Q: What does DD-r2SCANH give for rhombohedral ordered Sc0.5In0.25Al0.25N [R3m]?
A: The theoretical lowest direct band-gap energy E_dir is 2.788 eV.

Q: What does r2SCAN+SOC give for M'-type yttrium tantalate?
A: The theoretical lowest direct band-gap energy E_dir is 4.963 eV.
Experimentally, YTaO4 (C2/c) has a band gap of 5.0 eV (transmittance).

Task: estimate the DFT-PBEsol result for orthorhombic PbCd4Se5 [Imm2] (+5.4% shear deformation between [100] and [010]).
Answer: theoretical lowest direct band-gap energy E_dir 1.417 eV

Task: estimate the DFT-HSE06 result for rhombohedral ScSnSbTe4 [R3m] (-1% uniaxial strain parallel to [0001]).
Answer: theoretical lowest direct band-gap energy E_dir 0.661 eV